Calculated properties

Within DFT-r2SCAN, CaLaCuO4 (I4mm) (no spin) is found to have a mean atomic volume of 12.5 Å³/atom. LaLuF6 (Pmc2_1) was studied in DFT-r2SCAN, where its mean atomic volume equals 13.2 Å³/atom. Within r2SCAN+rVV10, CuW3Te2I3 (P-1) is found to have a mean atomic volume of 26.7 Å³/atom. NiIr5Si4 (P-3m1) was studied in DFT-r2SCAN, where its mean atomic volume equals 13.8 Å³/atom. LaCuSiSe4 (I-4) was studied in r2SCAN+rVV10, where its mean atomic volume equals 24.4 Å³/atom. SbO2 (diantimony tetroxide) (Pmmn) was studied in DFT-PBE, where its mean atomic volume equals 17.0 Å³/atom. As measured, SbO2 (Pna21) has a volume of 12.81 Å³/atom (diffraction). Within DFT-PBE, ZrTi2Nb (Pmmn) is found to have a mean atomic volume of 18.9 Å³/atom. CaThBr6 (Pmma) was studied in r2SCAN+rVV10, where its mean atomic volume equals 29.0 Å³/atom. Within DFT-r2SCAN, cubic Heusler LuPt2In is found to have a mean atomic volume of 18.6 Å³/atom. Tl5BiO4 (P-1) was studied in DFT-r2SCAN, where its mean atomic volume equals 23.8 Å³/atom. Co2Be (I4/mcm) was studied in DFT-PBE, where its mean atomic volume equals 9.5 Å³/atom. Within r2SCAN+U+rVV10, NiMn(OH)6 (P1) is found to have a mean atomic volume of 7.0 Å³/atom. Within DFT-r2SCAN, Mg3Co2H12 (P-4m2) is found to have a mean atomic volume of 7.5 Å³/atom. Ba3AsI3 (Pm-3m) was studied in r2SCAN+rVV10, where its mean atomic volume equals 45.8 Å³/atom. Within DFT-r2SCAN, K2Mn3S4 (Ibam) is found to have a mean atomic volume of 24.8 Å³/atom. Within r2SCAN+rVV10, MgPdTe (F-43m) is found to have a mean atomic volume of 21.2 Å³/atom.